{"formula": "rhombohedral tetraaluminium tricarbide", "case": "(112̄0) biaxial strain, ε = +0.75%", "xc": "HSE", "calculated E_gap [eV]": 2.10, "measured": "unstrained Al4C3 (R-3m): band gap = 3.0 eV (approximate value)"}
{"formula": "Al₃NiPtRh", "sg": "P3m1, trigonal", "case": "(0001) biaxial strain, ε = -4.5%", "xc": "DFT-LDA", "calculated E_gap [eV]": 0.00}
{"formula": "AlNiCo₂", "sg": "P4/mmm, tetragonal", "case": "-3% [110] uniaxial strain", "xc": "PET-OMat-S (machine-learned potential)", "remark": "without LO-TO splitting", "highest phonon wavenumber at q = 0 (without LO–TO splitting) [cm⁻¹]": 375}
{"formula": "ordered ZnSe₀.₂₅S₀.₅Te₀.₂₅", "sg": "I4̄, tetragonal", "case": "(100) biaxial strain, ε = +2%", "xc": "HISS", "calculated E_gap [eV]": 2.91}
{"formula": "γ-TaNO", "case": "(001) biaxial strain, ε = -0.8%", "xc": "r²SCAN", "calculated minimum direct band gap [eV]": 2.894, "measured": "unstrained TaNO (C2/m): smallest direct gap = 2.59 eV (powder, optical)"}
{"formula": "Al₂SrTe₄", "sg": "I422, tetragonal", "xc": "r²SCAN+D3(BJ)", "average volume per atom [Å³/atom]": 32.9}
{"formula": "In₂Au₂Lu", "sg": "I4/mmm, tetragonal", "xc": "MS2", "remark": "doubtful: it includes the strain energy of another functional's geometry", "ΔHf [eV per atom]": -0.44}
{"formula": "Zn₂PdCoN", "sg": "P4/mmm, tetragonal", "xc": "HSE", "ΔHf [eV per atom]": 0.10}